Simulation summary

Within r²SCAN+SOC, a neutral vacancy on the Te sublattice (site 1 of 6) in HfZrTiTe<sub>6</sub> (P3m1, no. 156) (36-atom simulation cell, with respect to the elemental phases) (remark: doubtful: it includes the strain energy of another functional's geometry) is found to have a defect formation energy of 3.03 eV. Within r²SCAN+rVV10, Pd at the Mg position in MgGeP<sub>2</sub> (I-42d, no. 122) (1 of 8 replaced) (remark: doubtful: it includes the strain energy of another functional's geometry) is found to have a substitution energy of 1.54 eV. The (11-20) surface of Ru2PtAg (R3m) (6.8 Å film) was studied in r²SCAN+SOC, where its work function equals 4.51 eV. Ga<sub>3</sub>N<sub>2</sub>P(11-20) surface (P3m1, no. 156) (6.8 Å slab) was studied in DFT (LDA), where its calculated band gap equals 0.91 eV. Within HISS, ZnV<sub>2</sub>O<sub>6</sub>(110) surface (Amm2, no. 38) (3.7 Å slab) is found to have an ionization potential of 9.43 eV. Within MACE-MPA-0 (machine-learned potential), Pd<sub>2</sub>Ni<sub>5</sub> (R-3m, no. 166) is found to have an energy of formation of 0.08 eV per atom. A neutral vacancy on the S sublattice (site 3 of 3) in Gd<sub>3</sub>CoAlS<sub>7</sub> (P6<sub>3</sub>, no. 173) (simulation box of 24 atoms) was studied in DFT-PBEsol, where its mean outward shift of the defect site's first shell of neighbours equals 0.044 Å and its largest shift of a host atom equals 0.187 Å. Within hybrid DFT (HSE06), B at the O position in anti-ThCr2Si2-type La<sub>2</sub>BiO<sub>2</sub> (1 of 10 replaced) is found to have a substitution energy of 8.27 eV. Co at the Pd position in PtPd<sub>3</sub>Ga<sub>4</sub> (R3, no. 146) (1 of 12 replaced) was studied in DFT (r2SCAN), where its lattice constant a equals 6.931 Å, its lattice constant c equals 8.442 Å, its mean distance from the doped site to its 13 nearest neighbours equals 2.749 Å and its change in volume per atom equals -1.079 %. Be<sub>2</sub>SnPbSb<sub>4</sub> (I-4, no. 82) was studied in DFT-PBEsol, where its volume equals 28.2 Å³ per atom. Within mBEEF, the (11-20) surface of Ni3GeSi (P-6m2) (5.7 Å film) is found to have a density of states within about 0.2 eV of the Fermi level of 0.527 states/eV per atom. Experiment gives PbSnO3 (Fd-3m) a band gap of 2.8 eV (powder, UV-vis diffuse reflectance). PbSnO3 (C2/c) was studied in GW (G0W0 from r²SCAN), where its calculated widest gap near the Fermi level equals 3.197 eV and its calculated gap between filled and empty levels equals 3.197 eV. ordered Mg<sub>0.25</sub>Cd<sub>0.25</sub>Zn<sub>0.5</sub>O (I-4m2, no. 119) was studied in DFT-PBEsol (remark: doubtful: the gap is so narrow that the bands may be inverted), where its hole mass (harmonic mean over directions) equals 0.662 m_e. Ag<sub>4</sub>Cu<sub>4</sub>PO<sub>5</sub> (P2/c, no. 13) (middle impurity pair) was studied in DFT (r2SCAN) (remark: doubtful: the cells may be in different spin or electronic states, so their differences needn't come from the stated change), where its density of states within about 0.4 eV of the Fermi level equals 0.293 states/eV per atom and its interaction energy of the pair (negative for attraction) equals -0.015 eV. Within DFT-PBEsol, Na at the Ta position in B-Ta<sub>2</sub>O<sub>5</sub> (1 of 8 replaced) is found to have a substitution energy of 13.04 eV. Al substituting for Ga in Mo3GaSe3 (P63/m) (1 in 4) was studied in r²SCAN+rVV10, where its substitution energy equals 0.72 eV. Ba<sub>2</sub>Au<sub>6</sub>Ge<sub>3</sub>(10-10) surface (P-62m, no. 189) (6.8 Å slab) was studied in DFT (r2SCAN), where its surface energy equals 0.71 J/m². Within DFT (LDA), Si at the Sb position (next to 4 Ga) in ordered Ga<sub>0.6</sub>Al<sub>0.4</sub>P<sub>0.6</sub>Sb<sub>0.4</sub> (R3m, no. 160) (1 of 8 replaced) (remark: doubtful: it includes the strain energy of another functional's geometry) is found to have a substitution energy of 0.19 eV. P substituting for V (site 1 of 3) in Ba2V3O9 (P21) (1 in 6) was studied in r²SCAN+D3(BJ)-ATM, where its net spin moment of the cell equals 2 μB and its largest spin moment on one atom equals 0.777 μB. Within revTPSS, Al substituting for Sn (next to 1 Ge and 3 Sn) in Sn5Ge7 (P3) (1 in 15) is found to have a density of states within about 0.4 eV of the Fermi level of 0.136 states/eV per atom. YHf<sub>5</sub>N<sub>6</sub> (C2/m, no. 12) was studied in r²SCAN+SOC, where its density of states within about 0.4 eV of the Fermi level equals 0.266 states/eV per atom. A neutral vacancy on the Ta sublattice (site 2 of 2) in ZrTa<sub>2</sub>MoS<sub>8</sub> (Pmm2, no. 25) (simulation box of 24 atoms) was studied in hybrid DFT (HSE06) (remark: doubtful: the cells may be in different spin or electronic states, so their differences needn't come from the stated change), where its net spin moment of the cell equals 0.979 μB and its largest spin moment on one atom equals 0.726 μB. Within PET-OMat-S (machine-learned potential), PbCdSn2TeSe3 (Pmmm) is found to have a volume of 28.5 Å³ per atom. RbLiSe(100) surface (P4/nmm, no. 129) (6.8 Å slab) was studied in DFT (LDA) (remark: doubtful: it includes the strain energy of another functional's geometry), where its surface energy equals 0.46 J/m². A neutral Au-on-Zn antisite in Ni<sub>2</sub>AuZn (P4/mmm, no. 123) (32-atom simulation cell, with respect to the elemental phases) was studied in DFT (LDA) (remark: doubtful: it includes the strain energy of another functional's geometry), where its defect formation energy equals 1.02 eV. Within r²SCAN+rVV10, double perovskite Y<sub>2</sub>CoMnO<sub>6</sub> is found to have a net moment of 0.60 μB per atom. Within BEEF-vdW, ordered Y<sub>2</sub>Hf<sub>0.5</sub>Zr<sub>0.5</sub>As<sub>2.5</sub>P<sub>0.5</sub> (Cm, no. 8) is found to have a density of states within about 0.4 eV of the Fermi level of 0.302 states/eV per atom. The (110) surface of RuRhAl2 (Fm-3m) (4.2 Å film) was studied in DFT (r2SCAN) (remark: doubtful), where its density of states within about 0.2 eV of the Fermi level equals 0.858 states/eV per atom. A (11-20) film of SrGeF (around 8 Å in thickness, indices relative to the ordered structure's axes, outermost Ge exchanged for Pb) was studied in rMS-RPBEl, where its ionization potential equals 3.26 eV. Pd<sub>8</sub>AuSn<sub>2</sub>(001) surface (Immm, no. 71) (17.9 Å slab) was studied in hybrid DFT (HSE06) (remark: doubtful: it includes the strain energy of another functional's geometry), where its surface energy equals 1.44 J/m². Within rVV10, a sheet of Mo4S5Se2Te (Pm) (1 layer) (remark: doubtful) is found to have an ionization potential of 5.44 eV. Within DFT (r2SCAN), a neutral vacancy on the As sublattice (site 1 of 6) in ordered In<sub>0.25</sub>Al<sub>0.75</sub>P<sub>0.25</sub>As<sub>0.75</sub> (P3m1, no. 156) (48-atom simulation cell, with respect to the elemental phases) (remark: doubtful) is found to have a defect formation energy of 4.02 eV.